First-principles data

Within DFT (PBE), dibarium silicide (Ba2Si) (Pnma, No. 62) is found to have an E_f of -0.34 eV/atom. Experimentally, Ba2Si (Pnma) has a formation enthalpy of -0.371 eV/atom (powder, Knudsen effusion vapour pressures). FeTiRuO6 (Cmmm, No. 65) was studied in r²SCAN+U, where its magnetic moment equals 0.22 Bohr magnetons per atom. Rb2V2O5 (C2/m, No. 12) was studied in r²SCAN+rVV10, where its volumetric mass density equals 4.16 g/cm3, its energy relative to competing phases equals 24 meV/atom and its energy of cohesion equals 5.39 eV/atom. Within r2SCAN meta-GGA, V2SiB2 (P-6m2) is found to have an incompressibility of 230 GPa. Within r2SCAN meta-GGA, SrNiPd4Ge3 (Cmcm, No. 63) is found to have a volumetric mass density of 8.28 g/cm3, an energy of cohesion of 4.42 eV/atom and an electronic density of states at the Fermi level N(EF) of 0.39 per eV per atom. BaBi2O6 (P-31m, No. 162) was studied in r²SCAN+rVV10, where its incompressibility equals 80 GPa. Within r2SCAN meta-GGA, nickel disulfide (NiS2) (R-3m, No. 166) is found to have a magnetic moment of 0.00 Bohr magnetons per atom. Within r2SCAN meta-GGA, Hg4S3 (C2) is found to have a magnetic moment of 0.00 Bohr magnetons per atom.